First-principles data

γ′-Cu3Al was studied in r2SCAN meta-GGA (remark: metallic, and in good metals electrons carry most of the heat), where its carrier thermal conductivity at 300 K according to the Wiedemann–Franz law equals 170 W m⁻¹ K⁻¹, its bulk-to-shear modulus ratio equals 2.91, its longitudinal sound velocity equals 5.44 km/s, its sound velocity v_T (shear mode) equals 2.64 km/s, its mean sound speed equals 2.97 km/s, its Debye temperature equals 386 K and its κ_min equals 1.1 W m⁻¹ K⁻¹.

orthorhombic Cu2AlS3 [Imm2, orthorhombic] was studied in r2SCAN meta-GGA (remark: metallic, and in good metals electrons carry most of the heat), where its carrier thermal conductivity at 300 K according to the Wiedemann–Franz law equals 19 W m⁻¹ K⁻¹, its bulk-to-shear modulus ratio equals 2.82, its longitudinal sound velocity equals 5.76 km/s, its sound velocity v_T (shear mode) equals 2.82 km/s, its mean sound speed equals 3.17 km/s, its Debye temperature equals 360 K and its κ_min equals 0.92 W m⁻¹ K⁻¹.

Within r2SCAN meta-GGA, tetragonal AuInSn [P42/mmc, tetragonal] (remark: metallic, and in good metals electrons carry most of the heat) is found to have a carrier thermal conductivity at 300 K according to the Wiedemann–Franz law of 55 W m⁻¹ K⁻¹, a bulk-to-shear modulus ratio of 4.22, a longitudinal sound velocity of 3.11 km/s, a sound velocity v_T (shear mode) of 1.32 km/s, a mean sound speed of 1.49 km/s, a Debye temperature of 153 K and a κ_min of 0.38 W m⁻¹ K⁻¹.

hexagonal Nb2BAs [P63/mmc, hexagonal] was studied in r2SCAN meta-GGA (remark: metallic, and in good metals electrons carry most of the heat), where its carrier thermal conductivity at 300 K according to the Wiedemann–Franz law equals 23 W m⁻¹ K⁻¹, its bulk-to-shear modulus ratio equals 1.53, its longitudinal sound velocity equals 7.00 km/s, its sound velocity v_T (shear mode) equals 4.14 km/s, its mean sound speed equals 4.58 km/s, its Debye temperature equals 554 K and its κ_min equals 1.4 W m⁻¹ K⁻¹.

Within r2SCAN meta-GGA, hexagonal NdPdP [P63/mmc, hexagonal] (remark: metallic, and in good metals electrons carry most of the heat) is found to have a carrier thermal conductivity at 300 K according to the Wiedemann–Franz law of 17 W m⁻¹ K⁻¹, a bulk-to-shear modulus ratio of 2.26, a longitudinal sound velocity of 4.91 km/s, a sound velocity v_T (shear mode) of 2.59 km/s, a mean sound speed of 2.90 km/s, a Debye temperature of 316 K and a κ_min of 0.76 W m⁻¹ K⁻¹.

As measured, TaV2 (Fd-3m) has a Debye temperature of 295 K (polycrystal, from elastic constants, resonant ultrasound spectroscopy). C15 TaV2 was studied in r2SCAN meta-GGA (remark: metallic, and in good metals electrons carry most of the heat), where its carrier thermal conductivity at 300 K according to the Wiedemann–Franz law equals 7.0 W m⁻¹ K⁻¹, its bulk-to-shear modulus ratio equals 6.51, its longitudinal sound velocity equals 4.89 km/s, its sound velocity v_T (shear mode) equals 1.75 km/s, its mean sound speed equals 1.98 km/s, its Debye temperature equals 240 K and its κ_min equals 0.77 W m⁻¹ K⁻¹.

rhombohedral La8GeAs3Se4 [R-3m, rhombohedral] was studied in r2SCAN+rVV10 (remark: metallic, and in good metals electrons carry most of the heat), where its electronic thermal conductivity at 300 K from the Wiedemann–Franz law (r2SCAN) equals 32 W m⁻¹ K⁻¹, its bulk-to-shear modulus ratio equals 1.73, its longitudinal sound velocity equals 4.53 km/s, its sound velocity v_T (shear mode) equals 2.59 km/s, its mean sound speed equals 2.88 km/s, its Debye temperature equals 279 K and its κ_min equals 0.57 W m⁻¹ K⁻¹.

Within r2SCAN meta-GGA, tetragonal LaGa3Al [I4mm, tetragonal] (remark: metallic, and in good metals electrons carry most of the heat) is found to have a carrier thermal conductivity at 300 K according to the Wiedemann–Franz law of 27 W m⁻¹ K⁻¹, a bulk-to-shear modulus ratio of 3.11, a longitudinal sound velocity of 4.14 km/s, a sound velocity v_T (shear mode) of 1.96 km/s, a mean sound speed of 2.21 km/s, a Debye temperature of 239 K and a κ_min of 0.59 W m⁻¹ K⁻¹.

tetragonal HfTiInAl [P4mm, tetragonal] was studied in r2SCAN meta-GGA (remark: metallic, and in good metals electrons carry most of the heat), where its carrier thermal conductivity at 300 K according to the Wiedemann–Franz law equals 35 W m⁻¹ K⁻¹, its bulk-to-shear modulus ratio equals 1.72, its longitudinal sound velocity equals 4.88 km/s, its sound velocity v_T (shear mode) equals 2.79 km/s, its mean sound speed equals 3.10 km/s, its Debye temperature equals 347 K and its κ_min equals 0.82 W m⁻¹ K⁻¹.

Within r2SCAN meta-GGA, orthorhombic Hf3ZnO [Cmcm, orthorhombic] (remark: metallic, and in good metals electrons carry most of the heat) is found to have a carrier thermal conductivity at 300 K according to the Wiedemann–Franz law of 16 W m⁻¹ K⁻¹, a bulk-to-shear modulus ratio of 1.81, a longitudinal sound velocity of 4.70 km/s, a sound velocity v_T (shear mode) of 2.65 km/s, a mean sound speed of 2.95 km/s, a Debye temperature of 347 K and a κ_min of 0.87 W m⁻¹ K⁻¹.

Within r2SCAN+rVV10, cubic La3SnO [Pm-3m, cubic] (remark: metallic, and in good metals electrons carry most of the heat) is found to have an electronic thermal conductivity at 300 K from the Wiedemann–Franz law (r2SCAN) of 17 W m⁻¹ K⁻¹, a bulk-to-shear modulus ratio of 2.00, a longitudinal sound velocity of 4.25 km/s, a sound velocity v_T (shear mode) of 2.32 km/s, a mean sound speed of 2.59 km/s, a Debye temperature of 262 K and a κ_min of 0.57 W m⁻¹ K⁻¹.

Within r2SCAN meta-GGA, YPtIn [P-62m] (remark: metallic, and in good metals electrons carry most of the heat) is found to have a carrier thermal conductivity at 300 K according to the Wiedemann–Franz law of 17 W m⁻¹ K⁻¹, a bulk-to-shear modulus ratio of 3.31, a longitudinal sound velocity of 3.89 km/s, a sound velocity v_T (shear mode) of 1.80 km/s, a mean sound speed of 2.03 km/s, a Debye temperature of 217 K and a κ_min of 0.54 W m⁻¹ K⁻¹.

Within r2SCAN meta-GGA, tetragonal Pd8In2Se [P4/mmm, tetragonal] (remark: metallic, and in good metals electrons carry most of the heat) is found to have a carrier thermal conductivity at 300 K according to the Wiedemann–Franz law of 30 W m⁻¹ K⁻¹, a bulk-to-shear modulus ratio of 2.96, a longitudinal sound velocity of 4.53 km/s, a sound velocity v_T (shear mode) of 2.19 km/s, a mean sound speed of 2.46 km/s, a Debye temperature of 289 K and a κ_min of 0.77 W m⁻¹ K⁻¹.

tetragonal Hf4RhZn [P4/mmm, tetragonal] was studied in r2SCAN meta-GGA (remark: metallic, and in good metals electrons carry most of the heat), where its carrier thermal conductivity at 300 K according to the Wiedemann–Franz law equals 29 W m⁻¹ K⁻¹, its bulk-to-shear modulus ratio equals 2.15, its longitudinal sound velocity equals 4.12 km/s, its sound velocity v_T (shear mode) equals 2.21 km/s, its mean sound speed equals 2.47 km/s, its Debye temperature equals 275 K and its κ_min equals 0.67 W m⁻¹ K⁻¹.

Within r2SCAN meta-GGA, TaNi2P2 [P-3m1] (remark: metallic, and in good metals electrons carry most of the heat) is found to have a carrier thermal conductivity at 300 K according to the Wiedemann–Franz law of 32 W m⁻¹ K⁻¹, a bulk-to-shear modulus ratio of 3.00, a longitudinal sound velocity of 5.72 km/s, a sound velocity v_T (shear mode) of 2.75 km/s, a mean sound speed of 3.09 km/s, a Debye temperature of 388 K and a κ_min of 1.1 W m⁻¹ K⁻¹.

Within r2SCAN meta-GGA, Zr2MoPd [P4/mmm] (remark: metallic, and in good metals electrons carry most of the heat) is found to have a carrier thermal conductivity at 300 K according to the Wiedemann–Franz law of 34 W m⁻¹ K⁻¹, a bulk-to-shear modulus ratio of 3.29, a longitudinal sound velocity of 4.96 km/s, a sound velocity v_T (shear mode) of 2.30 km/s, a mean sound speed of 2.60 km/s, a Debye temperature of 292 K and a κ_min of 0.76 W m⁻¹ K⁻¹.